| crystal | space group | system | theory | remark | result | observed |
|---|---|---|---|---|---|---|
| rhombohedral GST124 (10-17) surface | R3m, No. 160 | - | r²SCAN+rVV10 | may be polar | surface energy σ 0.40 J/m2 | - |
| LuY7Ni4F32 | Cm | - | r²SCAN+U | - | formation energy from the elements -3.85 eV/atom | - |
| hexagonal Y3Rh2In3 | P-62m, No. 189 | - | r²SCAN | - | formation energy from the elements -0.77 eV/atom | - |
| monoclinic Ta2NbTe6 (20-1) surface | C2/m, No. 12 | - | r²SCAN+D4 | - | work function Φ 4.94 eV | - |
| Y2Bi2O | C2/m | - | r²SCAN+rVV10 | - | volumetric mass density 7.97 g/cm^3; energy above the convex hull of competing phases 94 meV per atom; atomization energy per atom 5.18 eV/atom; N(EF) 0.22 per eV per atom | - |
| cubic zirconium monoarsenide | Fm-3m, No. 225 | - | a learned potential, on a structure that the potential relaxed and DFT didn't | - | volume after relaxation with a machine-learning interatomic potential instead of DFT 19.91 Å^3/atom; MLIP formation energy (MLIP-relaxed structure, no DFT relaxation) -1.230 eV/atom; MLIP energy above competing phases (MLIP-relaxed structure, no DFT relaxation) 70 meV per atom | ZrAs (P63/mmc): volume 20.16 Å³/atom (diffraction) |
| Fe3Pd8 | I4/mmm | - | r²SCAN | - | formation energy from the elements -0.14 eV/atom | - |
| α-lithium oxide (111) surface | - | - | r²SCAN | - | IP 4.11 eV | - |
| tetragonal CaMnFeGe2 | P4/nmm, No. 129 | - | r²SCAN | - | magnetization M 0.00 μ_B/atom | - |
| monoclinic C12N2F10 (001) surface | C2/c, No. 15 | - | r²SCAN+rVV10 | - | surface energy σ 0.20 J/m2 | - |
| antiperovskite Ce3AlN | Pm-3m, No. 221 | neutral N vacancy, N-rich | r²SCAN | - | ΔEf 4.10 eV | - |
| hexagonal sodium peroxide (10-12) surface | P-62m, No. 189 | - | r²SCAN | may be polar | surface energy σ 0.80 J/m2 | - |